Relaxed structures from a DFT study of interstitial Ni in WO3 (P21/c)

They can include metastable forms and reference structures, such as a clean host or a free molecule. Learned potentials proposed many of the starting structures, and made any amorphous part.

A periodic cell (1 Ni, 48 O and 16 W atoms), relaxed in DD-RSH-CAM with forces of up to 0.23 eV/Å left:
65
Lattice="0 -10.3897 0 10.5708 0 0.0118 5.0934 -5.1948 7.7434" pbc="T T T"
O 1.42 -8.676 0.026
O 9.236 -6.653 0.014
O 3.968 -1.492 0.035
O 9.195 -1.534 0.059
Ni 1.756 -6.871 0.657
O 10.412 -10.273 1.744
W 6.599 -9.097 1.674
O 2.416 -5.426 1.685
O 5.109 -5.123 1.744
W 6.578 -3.922 1.667
W 1.259 -3.829 1.671
O 2.481 -10.542 1.789
O 7.789 -10.512 1.81
O 5.152 -10.316 1.816
W 1.276 -9.214 1.782
O 7.781 -5.337 1.84
O 10.396 -5.053 1.808
O 10.742 -7.594 1.955
O 10.641 -2.464 2.038
O 8.029 -7.925 2.078
O 5.371 -7.679 2.075
O 2.711 -2.763 2.075
O 5.352 -2.546 2.056
W 3.998 -11.716 2.188
W 9.138 -11.726 2.204
O 2.744 -7.928 2.182
W 9.208 -6.475 2.21
O 7.967 -2.74 2.16
W 4.004 -6.503 2.265
O 6.474 -9.268 3.845
O 11.704 -9.289 3.841
O 3.909 -11.527 3.905
O 9.208 -11.474 3.921
O 9.205 -6.341 3.934
O 6.415 -4.167 3.867
O 11.777 -4.099 3.854
O 3.964 -6.217 3.962
O 7.648 -12.884 5.543
W 6.446 -8.989 5.542
W 6.449 -3.816 5.547
W 11.748 -8.983 5.572
O 12.94 -7.685 5.618
W 11.74 -3.817 5.554
O 4.974 -13.153 5.684
O 10.262 -13.145 5.676
O 12.945 -12.894 5.656
O 10.264 -7.973 5.71
O 4.964 -7.936 5.664
O 7.656 -7.684 5.653
O 7.862 -10.305 5.908
O 13.142 -10.31 5.898
W 9.116 -11.604 6.019
O 5.277 -10.538 5.983
O 10.551 -5.343 5.982
O 7.866 -5.104 5.971
O 13.158 -5.12 5.966
W 14.4 -11.606 6.055
O 10.534 -10.547 6.055
W 9.116 -6.404 6.078
W 14.424 -6.395 6.117
O 5.279 -5.316 6.124
O 11.693 -14.11 7.702
O 8.832 -11.955 7.734
O 6.396 -8.897 7.689
O 11.756 -8.917 7.694

A periodic cell (1 Ni, 48 O and 16 W atoms, net moment 2 μB), relaxed in DD-RSH-CAM with forces of up to 0.10 eV/Å left:
65
Lattice="0 -10.3897 0 10.5708 0 0.0118 5.0934 -5.1948 7.7434" pbc="T T T"
O 1.395 -8.759 0.005
O 9.24 -6.652 0.016
O 3.967 -1.488 0.035
O 9.184 -1.539 0.06
Ni 1.734 -6.86 0.655
O 10.41 -10.294 1.744
W 6.593 -9.081 1.678
O 2.46 -5.366 1.734
O 5.124 -5.118 1.744
W 6.58 -3.92 1.66
W 1.268 -3.814 1.678
O 2.491 -10.532 1.807
O 7.786 -10.504 1.821
O 5.155 -10.309 1.82
W 1.264 -9.227 1.762
O 7.795 -5.323 1.846
O 10.42 -5.075 1.806
O 10.718 -7.617 1.94
O 10.627 -2.474 2.039
O 2.703 -7.885 2.107
O 8.019 -7.91 2.083
O 5.352 -7.678 2.075
O 2.704 -2.737 2.078
O 5.359 -2.538 2.051
W 4.002 -11.709 2.193
W 9.132 -11.72 2.209
W 9.209 -6.475 2.212
O 7.96 -2.732 2.17
W 4.001 -6.476 2.262
O 11.706 -9.289 3.833
O 3.921 -11.526 3.912
O 9.211 -11.473 3.926
O 6.47 -9.268 3.851
O 9.216 -6.344 3.938
O 6.414 -4.169 3.865
O 11.773 -4.093 3.857
O 3.964 -6.226 3.963
W 6.446 -8.992 5.549
W 6.452 -3.825 5.547
O 7.64 -12.887 5.56
W 11.753 -8.987 5.562
O 12.938 -7.685 5.604
W 11.741 -3.821 5.557
O 4.973 -13.161 5.692
O 10.256 -13.151 5.679
O 12.942 -12.893 5.661
O 10.265 -7.979 5.71
O 4.958 -7.946 5.671
O 7.656 -7.688 5.656
O 7.864 -10.311 5.907
O 13.149 -10.309 5.894
W 9.126 -11.604 6.016
O 5.287 -10.551 5.995
O 10.556 -5.347 5.985
O 7.87 -5.111 5.957
O 13.157 -5.122 5.964
W 14.401 -11.613 6.055
O 10.545 -10.55 6.053
W 9.121 -6.411 6.076
W 14.423 -6.401 6.118
O 5.277 -5.333 6.114
O 11.69 -14.108 7.706
O 8.841 -11.936 7.731
O 6.405 -8.905 7.69
O 11.768 -8.914 7.688

A periodic cell (48 O and 16 W atoms), relaxed in DD-RSH-CAM with forces of up to 0.25 eV/Å left:
64
Lattice="0 -10.3897 0 10.5708 0 0.0118 5.0934 -5.1948 7.7434" pbc="T T T"
O 4 -6.686 0.035
O 9.252 -6.693 0.034
O 3.967 -1.494 0.032
O 9.292 -1.494 0.034
O 5.138 -10.255 1.741
W 1.267 -9.17 1.655
W 6.554 -9.179 1.662
O 10.41 -5.06 1.748
W 1.261 -3.986 1.654
W 6.551 -3.976 1.662
O 7.825 -10.454 1.795
O 2.531 -10.445 1.774
O 10.418 -10.257 1.774
O 2.532 -5.256 1.791
O 7.812 -5.255 1.777
O 5.129 -5.062 1.771
O 2.708 -7.867 2.081
O 7.995 -7.872 2.119
O 5.399 -7.648 2.083
O 10.676 -7.637 2.093
O 2.704 -2.677 2.107
O 7.993 -2.679 2.08
O 10.685 -2.452 2.086
O 5.388 -2.444 2.087
W 3.928 -11.776 2.197
W 9.221 -11.777 2.199
W 3.939 -6.581 2.198
W 9.213 -6.581 2.204
O 6.498 -9.305 3.83
O 11.778 -9.276 3.837
O 6.502 -4.079 3.83
O 11.775 -4.112 3.841
O 3.902 -11.462 3.894
O 9.2 -11.507 3.901
O 3.912 -6.305 3.901
O 9.189 -6.267 3.902
W 6.553 -9.07 5.538
W 11.744 -8.981 5.538
W 11.839 -3.876 5.547
W 6.459 -3.785 5.532
O 5.002 -13.112 5.635
O 7.695 -12.898 5.648
O 12.985 -12.903 5.624
O 10.288 -7.912 5.646
O 7.7 -7.706 5.621
O 10.311 -13.132 5.688
O 5.027 -7.942 5.674
O 12.981 -7.705 5.652
O 7.865 -10.346 5.919
O 13.148 -5.151 5.927
O 5.249 -10.503 5.982
O 10.542 -10.498 5.973
O 13.13 -10.318 5.957
O 5.257 -5.306 5.961
O 10.532 -5.302 5.989
O 7.843 -5.124 5.954
W 9.206 -11.677 6.069
W 14.404 -11.586 6.078
W 14.49 -6.481 6.07
W 9.118 -6.389 6.075
O 6.4 -14.079 7.697
O 11.731 -14.087 7.707
O 6.439 -8.895 7.698
O 11.682 -8.886 7.703

A periodic cell (1 Ni, 48 O and 16 W atoms, charge +4), relaxed in HSE06 with forces of up to 0.14 eV/Å left:
65
Lattice="0 -10.3897 0 10.5708 0 0.0118 5.0934 -5.1948 7.7434" pbc="T T T"
O 6.64 -3.585 0.009
O 9.305 -6.653 0.125
O 9.283 -1.683 0.055
O 3.935 -1.587 0.061
O 7.66 -10.613 1.612
W 6.49 -9.073 1.649
O 2.415 -5.374 1.611
W 1.458 -3.873 1.596
O 2.501 -10.533 1.736
O 5.057 -10.153 1.692
W 1.389 -9.148 1.679
O 7.636 -5.452 1.671
O 5.017 -4.965 1.685
W 6.61 -4.012 1.693
O 10.393 -10.307 1.755
O 10.236 -4.767 1.771
W 9.131 -11.56 2.142
O 2.795 -7.924 2.054
O 5.501 -7.568 2.11
W 9.232 -6.617 2.117
W 3.967 -6.499 2.14
W 4.047 -11.731 2.223
O 8.1 -8 2.215
O 10.728 -7.576 2.176
O 2.792 -2.756 2.169
O 5.521 -2.34 2.166
O 8.307 -3.011 2.403
O 10.689 -2.51 2.435
Ni 9.862 -3.872 3.298
O 9.232 -5.746 3.75
O 9.025 -11.258 3.836
O 6.549 -9.443 3.757
O 11.777 -9.32 3.819
O 3.903 -6.25 3.838
O 11.579 -4.326 3.791
O 6.393 -4.185 3.832
O 3.913 -11.411 3.919
O 10.057 -13.299 5.135
O 7.707 -7.68 5.444
W 6.652 -9.118 5.463
W 11.694 -8.975 5.522
W 6.359 -3.799 5.532
O 4.851 -13.168 5.645
O 7.552 -12.859 5.582
O 12.841 -12.838 5.598
O 5.029 -8.022 5.581
O 10.237 -7.906 5.566
O 12.931 -7.652 5.589
W 11.872 -3.93 5.636
O 10.591 -10.604 5.929
O 13.17 -5.084 5.85
W 9.205 -11.756 5.956
O 5.307 -10.533 6.007
O 7.926 -10.329 5.994
O 13.176 -10.261 6.007
O 5.221 -5.378 6.039
O 7.814 -5.104 6.013
W 14.421 -11.541 6.101
W 14.538 -6.649 6.071
W 9.081 -6.37 6.124
O 10.53 -5.301 6.13
O 6.363 -14.044 7.726
O 11.673 -13.957 7.656
O 9.211 -12.093 7.657
O 6.479 -8.72 7.662

A periodic cell (1 Ni, 48 O and 16 W atoms, charge +2, net moment 2 μB), relaxed in HSE06:
65
Lattice="0 -10.3897 0 10.5708 0 0.0118 5.0934 -5.1948 7.7434" pbc="T T T"
O 3.885 -1.6 0.047
O 9.231 -6.726 0.095
O 9.263 -1.651 0.066
W 1.324 -3.996 1.621
O 2.421 -10.551 1.736
O 7.665 -10.617 1.668
O 5.006 -10.222 1.709
O 10.352 -10.195 1.738
W 6.489 -9.217 1.667
W 1.432 -9.054 1.689
O 2.424 -5.392 1.681
O 7.647 -5.415 1.697
O 5.043 -4.982 1.733
W 6.676 -3.906 1.7
O 10.269 -4.929 1.773
O 2.78 -7.916 2.111
O 5.393 -2.411 2.145
W 3.908 -11.798 2.224
W 9.295 -11.568 2.166
O 8.031 -8.008 2.21
O 5.448 -7.629 2.166
O 10.675 -7.606 2.171
W 9.173 -6.635 2.169
W 4.071 -6.457 2.192
O 2.695 -2.785 2.18
O 8.115 -2.889 2.329
O 10.646 -2.463 2.272
Ni 9.713 -3.883 3.474
O 6.5 -9.466 3.802
O 11.766 -9.329 3.833
O 3.849 -11.439 3.922
O 9.131 -11.305 3.874
O 3.931 -6.218 3.904
O 9.152 -5.984 3.854
O 11.692 -4.278 3.88
O 6.414 -4.187 3.856
O 10.095 -13.27 5.362
W 6.607 -9.146 5.51
W 11.703 -8.974 5.536
O 7.645 -7.682 5.5
O 4.858 -13.189 5.641
O 7.57 -12.837 5.579
O 12.85 -12.842 5.63
O 4.986 -8.042 5.623
O 10.212 -7.955 5.594
O 12.918 -7.634 5.592
W 11.891 -3.957 5.637
W 6.378 -3.787 5.552
W 9.225 -11.749 6.031
O 5.29 -10.576 6.025
O 10.601 -10.586 6.009
O 7.922 -10.322 5.989
O 13.171 -10.247 6.02
O 7.845 -5.074 6.019
O 13.211 -5.088 5.98
W 14.378 -11.576 6.11
W 14.539 -6.616 6.085
W 9.066 -6.394 6.103
O 5.273 -5.387 6.077
O 10.545 -5.361 6.106
O 6.413 -13.981 7.722
O 11.638 -14.009 7.7
O 9.162 -12.042 7.742
O 6.439 -8.829 7.676
O 11.742 -8.752 7.742

A periodic cell (1 Ni, 48 O and 16 W atoms, charge +4), relaxed in DD-RSH-CAM with forces of up to 0.23 eV/Å left:
65
Lattice="0 -10.3897 0 10.5708 0 0.0118 5.0934 -5.1948 7.7434" pbc="T T T"
O 1.266 -8.904 0.004
O 6.641 -3.617 0.023
O 9.288 -1.637 0.048
O 9.301 -6.616 0.117
O 3.917 -1.552 0.059
O 7.699 -10.578 1.649
W 6.506 -9.082 1.646
O 2.458 -5.332 1.648
W 1.477 -3.868 1.595
O 5.1 -10.183 1.713
W 1.401 -9.142 1.693
O 7.647 -5.434 1.674
O 5.054 -4.992 1.732
W 6.628 -4.007 1.698
O 2.53 -10.494 1.781
O 10.424 -10.338 1.8
O 10.261 -4.758 1.777
O 2.758 -7.879 2.016
W 9.15 -11.566 2.145
O 5.468 -7.606 2.073
W 9.224 -6.608 2.095
W 3.985 -6.5 2.14
O 2.767 -2.71 2.136
O 5.489 -2.366 2.135
W 4.055 -11.724 2.222
O 8.068 -7.961 2.192
O 10.686 -7.59 2.153
O 8.308 -3.011 2.376
O 10.684 -2.538 2.431
Ni 9.877 -3.884 3.266
O 9.237 -5.717 3.701
O 9.026 -11.305 3.828
O 6.535 -9.396 3.764
O 11.773 -9.269 3.83
O 3.908 -6.3 3.828
O 11.537 -4.322 3.789
O 6.394 -4.137 3.847
O 3.933 -11.45 3.91
O 10.094 -13.272 5.156
W 6.647 -9.115 5.463
W 11.693 -8.975 5.527
O 7.752 -7.729 5.469
W 6.364 -3.803 5.541
O 7.59 -12.911 5.624
O 12.872 -12.901 5.618
O 5.081 -7.965 5.622
O 10.281 -7.87 5.598
O 12.976 -7.715 5.631
W 11.851 -3.935 5.636
O 4.901 -13.123 5.678
O 13.097 -5.143 5.825
O 10.544 -10.567 5.9
O 7.875 -10.379 5.947
W 9.201 -11.753 5.954
O 5.251 -10.481 5.991
O 13.129 -10.326 5.969
O 5.155 -5.328 6.005
O 7.764 -5.16 5.983
W 14.42 -11.538 6.097
W 14.532 -6.637 6.073
W 9.069 -6.371 6.133
O 10.47 -5.272 6.118
O 9.215 -12.045 7.645
O 11.677 -14.001 7.658
O 6.502 -8.768 7.664

A periodic cell (1 Ni, 48 O and 16 W atoms, charge +4), relaxed in DD-RSH-CAM with forces of up to 0.24 eV/Å left:
65
Lattice="0 -10.3897 0 10.5708 0 0.0118 5.0934 -5.1948 7.7434" pbc="T T T"
O 3.936 -1.528 0.044
O 9.265 -6.644 0.097
O 9.294 -1.59 0.061
O 7.602 -10.571 1.631
W 6.452 -9.055 1.605
O 5.017 -10.133 1.691
W 1.397 -9.144 1.681
O 2.495 -5.385 1.657
O 7.696 -5.405 1.685
W 6.639 -3.988 1.673
W 1.555 -3.909 1.661
O 2.465 -10.55 1.778
O 10.36 -10.263 1.792
O 5.068 -4.992 1.778
O 10.323 -4.877 1.783
O 2.797 -7.918 2.032
W 9.064 -11.494 2.108
O 5.509 -7.569 2.113
O 10.698 -7.615 2.107
W 9.185 -6.707 2.081
O 5.453 -2.361 2.104
W 4.059 -11.684 2.209
O 8.057 -8.062 2.166
W 4.002 -6.51 2.173
O 8.196 -2.874 2.248
O 2.772 -2.714 2.161
O 10.642 -2.489 2.226
Ni 9.64 -3.852 3.517
O 9.212 -5.938 3.699
O 9.055 -11.345 3.816
O 6.5 -9.409 3.771
O 11.786 -9.269 3.818
O 11.674 -4.232 3.78
O 6.461 -4.1 3.831
O 3.943 -11.426 3.901
O 3.904 -6.305 3.862
O 10.145 -13.212 5.334
W 6.632 -9.132 5.461
W 11.712 -8.965 5.515
O 7.732 -7.737 5.505
W 6.395 -3.787 5.533
O 7.628 -12.903 5.641
O 12.923 -12.909 5.592
O 10.284 -7.882 5.585
O 12.986 -7.708 5.639
W 11.902 -3.952 5.562
O 4.932 -13.119 5.66
O 5.071 -7.973 5.664
O 10.545 -10.532 5.925
O 7.86 -10.375 5.946
O 7.807 -5.149 5.936
O 13.136 -5.15 5.9
W 9.23 -11.73 6.017
O 5.24 -10.488 6.002
O 13.128 -10.33 5.955
O 5.204 -5.329 5.99
O 10.494 -5.286 6.02
W 14.41 -11.549 6.08
W 14.551 -6.611 6.082
W 9.084 -6.388 6.103
O 11.643 -13.982 7.646
O 6.4 -14.104 7.731
O 9.22 -11.991 7.716
O 6.47 -8.834 7.734
O 11.713 -8.832 7.735

A periodic cell (1 Ni, 48 O and 16 W atoms, charge +3, atomic moments summing to 1 μB), relaxed in r2SCAN with forces of up to 0.18 eV/Å left:
65
Lattice="0 -10.3897 0 10.5708 0 0.0118 5.0934 -5.1948 7.7434" pbc="T T T"
O 9.358 -6.769 0.037
O 9.257 -1.663 0.028
O 4.116 -1.632 0.028
O 4.009 -6.784 0.097
O 2.434 -10.624 1.638
O 7.678 -10.576 1.611
O 7.708 -5.411 1.639
W 6.607 -4.013 1.587
O 5.012 -10.172 1.75
O 10.315 -10.08 1.746
W 1.513 -9.103 1.72
W 6.384 -8.994 1.683
O 2.388 -5.409 1.743
O 10.299 -4.976 1.748
W 1.112 -3.819 1.661
O 5.019 -4.933 1.766
W 9.209 -11.444 1.948
O 8.107 -8.025 2.096
O 2.842 -2.85 2.075
O 8.138 -2.847 2.139
O 10.755 -2.314 2.095
O 2.906 -8.03 2.155
O 10.829 -7.592 2.21
O 5.462 -7.501 2.178
W 9.283 -6.654 2.192
W 3.846 -6.34 2.209
O 5.566 -2.405 2.197
W 4.005 -1.475 2.179
O 8.998 -11.53 3.815
O 11.857 -9.469 3.775
O 6.582 -9.374 3.804
O 11.838 -4.13 3.822
O 3.867 -11.476 3.89
O 9.135 -6.228 3.895
O 6.751 -4.099 3.922
Ni 7.899 -2.644 3.871
O 3.819 -6.129 3.951
O 10.174 -13.215 5.55
W 11.663 -9.14 5.493
W 6.453 -8.976 5.515
O 10.224 -8.08 5.492
O 4.911 -8.015 5.502
W 11.736 -3.776 5.538
O 4.932 -13.278 5.606
O 7.597 -12.774 5.586
O 12.887 -12.775 5.634
O 7.617 -7.593 5.613
O 12.822 -7.602 5.577
W 6.302 -4.023 5.755
O 5.414 -10.627 5.949
O 10.713 -10.687 5.983
O 13.305 -10.162 6.035
W 14.217 -6.54 6.014
O 5.391 -5.52 5.982
O 10.704 -5.439 5.962
W 9.12 -11.617 6.141
W 14.439 -11.573 6.068
O 8.029 -10.205 6.057
W 9.167 -6.401 6.066
O 8.031 -4.995 6.133
O 13.288 -5.01 6.096
O 11.667 -8.816 7.635
O 6.455 -13.967 7.702
O 11.584 -13.956 7.691
O 6.342 -8.815 7.666

A periodic cell (1 Ni, 48 O and 16 W atoms, charge +2, net moment 2 μB), relaxed in DD-RSH-CAM with forces of up to 0.10 eV/Å left:
65
Lattice="0 -10.3897 0 10.5708 0 0.0118 5.0934 -5.1948 7.7434" pbc="T T T"
O 3.878 -1.543 0.039
O 9.229 -6.667 0.082
O 9.279 -1.604 0.06
W 1.324 -4 1.623
O 7.699 -10.581 1.695
O 5.048 -10.258 1.746
W 6.494 -9.223 1.668
W 1.438 -9.048 1.688
O 2.45 -5.354 1.729
O 7.669 -5.383 1.732
W 6.68 -3.9 1.7
O 2.459 -10.506 1.786
O 10.388 -10.22 1.778
O 5.072 -5.015 1.771
O 10.297 -4.947 1.809
O 2.743 -7.872 2.068
O 5.41 -7.664 2.132
O 10.642 -7.631 2.125
O 2.652 -2.74 2.136
O 5.348 -2.448 2.105
W 3.904 -11.803 2.22
W 9.309 -11.568 2.164
O 8.004 -7.973 2.167
W 9.172 -6.635 2.156
W 4.078 -6.461 2.195
O 8.082 -2.858 2.298
O 10.611 -2.491 2.251
Ni 9.697 -3.89 3.501
O 6.505 -9.414 3.809
O 11.763 -9.265 3.839
O 9.158 -6.027 3.838
O 3.852 -11.499 3.913
O 9.133 -11.348 3.862
O 3.939 -6.27 3.896
O 11.686 -4.235 3.897
O 6.41 -4.133 3.865
O 10.12 -13.241 5.386
W 6.609 -9.152 5.512
W 11.707 -8.967 5.537
O 7.685 -7.727 5.545
O 7.603 -12.878 5.614
O 10.254 -7.92 5.629
O 12.959 -7.68 5.634
W 11.893 -3.97 5.644
W 6.38 -3.782 5.557
O 4.899 -13.153 5.678
O 12.885 -12.89 5.675
O 5.032 -8 5.662
W 9.23 -11.742 6.028
O 10.565 -10.552 5.974
O 5.244 -10.537 5.983
O 7.879 -10.366 5.95
O 13.131 -10.294 5.972
O 5.235 -5.353 6.042
O 7.817 -5.113 5.968
O 13.172 -5.136 5.953
W 14.371 -11.571 6.103
W 14.546 -6.61 6.088
W 9.057 -6.394 6.1
O 10.506 -5.332 6.071
O 11.629 -14.059 7.706
O 6.419 -14.042 7.728
O 9.172 -11.993 7.729
O 6.434 -8.891 7.683
O 11.743 -8.796 7.749
